DFT results

Sc2NbZn (P4/mmm), -2.4% biaxial strain in the (100) plane by DFT-HSE06 -> atomic volume 19.2 Å³/atom
Pb3MgGeTe5 (R3m) by DFT-PBEsol -> atomic volume 30.3 Å³/atom
GaAl2B2N5 (R3m), -0.75% biaxial strain in the (0001) plane by DFT-PBEsol -> atomic volume 8.7 Å³/atom
BiSb3Te4I4 (P3m1) by DFT (LDA) -> atomic volume 34.9 Å³/atom
Cu2ZnGeTe2S2 (Fmm2) by SevenNet-0 (machine-learned potential) -> atomic volume 23.3 Å³/atom
double perovskite Ba2ScTaO6 (Fm-3m) by r2SCAN+rVV10 -> atomic volume 13.8 Å³/atom
TiO2 (P-3m1) by rVV10 -> atomic volume 11.8 Å³/atom; vs observed: TiO2 (P42/mnm): volume = 10.39 Å³/atom (300 K, diffraction)
LiCo2Si (Fm-3m) by SCAN -> atomic volume 9.7 Å³/atom
Sc2Ag2C (R-3m) by PET-OMat-S (machine-learned potential) -> atomic volume 17.7 Å³/atom
InNbO4 (Cmmm) by DFT-r2SCAN -> atomic volume 12.4 Å³/atom; vs observed: InNbO4 (P2/c): volume = 11.96 Å³/atom (diffraction)
ordered Sc0.25Ga0.25Al0.5N (Cm), -2% uniaxial strain along [001] by DFT-r2SCAN -> atomic volume 11.6 Å³/atom
TiFe3Al2 (P4/mmm) by EAM (force field) -> atomic volume 13.8 Å³/atom
HfZrCS (P-6m2) by DFT-r2SCAN -> atomic volume 15.2 Å³/atom
LaH2I (P-3m1) by rVV10 -> atomic volume 21.1 Å³/atom
KP3 (I4/mcm) by DFT-PBEsol -> atomic volume 29.0 Å³/atom
IrPdAl4 (C2/m) by r2SCAN+SOC -> atomic volume 14.4 Å³/atom
Si5CGe4 (R3m), -2% uniaxial strain along [0001] by DFT-HSE06 -> atomic volume 18.8 Å³/atom
CsH2P (Cm) by DFT (LDA) -> atomic volume 19.7 Å³/atom
Au3InSnBi (R3) by DFT-r2SCAN -> atomic volume 23.4 Å³/atom
NaMgSb (P4/nmm) by DFT-r2SCAN -> atomic volume 27.4 Å³/atom; vs observed: volume = 27.57 Å³/atom (diffraction)
MgIn2GeN4 (I-42m) by r2SCAN+D3(BJ)-ATM -> atomic volume 13.5 Å³/atom
stannite Cu2ZnSiSe4 by sX-LDA -> atomic volume 21.0 Å³/atom
CTiV (P3m1), 3 + 3 superlattice by TM (remark: doubtful: the cell isn't fully relaxed) -> atomic volume 11.8 Å³/atom
Li2AgPS4 (I-42m) by DFT-PBEsol -> atomic volume 19.4 Å³/atom
hexagonal delafossite YCuO2 by PET-OMat-S (machine-learned potential) -> atomic volume 15.6 Å³/atom
HfAl3 (Pm-3m), at 12 GPa by DFT-r2SCAN -> atomic volume 15.3 Å³/atom
ordered Cs0.5Rb0.5HSe (P1) by DFT-r2SCAN -> atomic volume 32.1 Å³/atom
ScZrRh2 (P4/mmm) by DFT-HSE06 -> atomic volume 17.1 Å³/atom
ordered Mg0.5Hg0.5Se (Cm) by DFT-HSE06 -> atomic volume 27.8 Å³/atom
ScAgCr2O8 (I-4m2) by DFT-PBEsol -> atomic volume 12.2 Å³/atom
CuPt-ordered Ga0.5Al0.5As by mBEEF -> atomic volume 22.9 Å³/atom
ZrNb2ReS8 (P3m1), -0.8% biaxial strain in the (0001) plane by rVV10 -> atomic volume 20.1 Å³/atom